Calculations on MoCl₃ (molybdenum trichloride) (P6̄2m) with r2SCAN+rVV10 yield an atomic volume of 24.5 Å^3/atom. Experiment gives MoCl3 (C2/c) a volume of 22.32 Å³/atom (diffraction).
With PBE, we obtain for V₂CN (R3̄m) a calculated electronic band gap of 0.00 eV.
Calculations on anti-Ruddlesden-Popper Ba₄Bi₂O with r2SCAN+rVV10 yield a magnetization M of 0.00 μB per atom.
Calculations on Rh₂Pd₃In₆ (P4/mmm) with PBE yield a K_0 of 111 GPa.
Calculations on Cu5Fe3S6Cl2 (P63mc) with r2SCAN yield a ΔE_f of -0.56 eV atom⁻¹.
Calculations on Tl2IBr (R-3m) with r2SCAN+rVV10 yield a magnetization M of 0.00 μB per atom.
With r2SCAN+rVV10, we obtain for RbAgCl₄ (I4/mcm) a magnetization M of 0.00 μB per atom.
Calculations on AlPO₄ (aluminum phosphate) (P6₃) with r2SCAN yield an atomic volume of 16.2 Å^3/atom. Experimentally, AlPO4 (P3121) has a volume of 12.86 Å³/atom (diffraction).
With PBE, we obtain for KAsF₆ (potassium hexafluoroarsenate) (P6₃mc) an atomic volume of 27.2 Å^3/atom. Measurements on KAsF6 (R-3) find a volume of 14.17 Å³/atom (291 K, diffraction).
With r2SCAN+U, we obtain for FeTiO₃ (iron(II) titanate) (P3̄1c) an atomic volume of 10.7 Å^3/atom. In experiments on FeTiO3 (R-3), the volume is 10.53 Å³/atom (diffraction).
Calculations on Sr2Yb7As6 (R-3) with PBE yield a magnetization M of 0.00 μB per atom.
With r2SCAN, we obtain for Na₄Mn₃H₂S₆ (Cm) a ΔE_f of -1.02 eV atom⁻¹.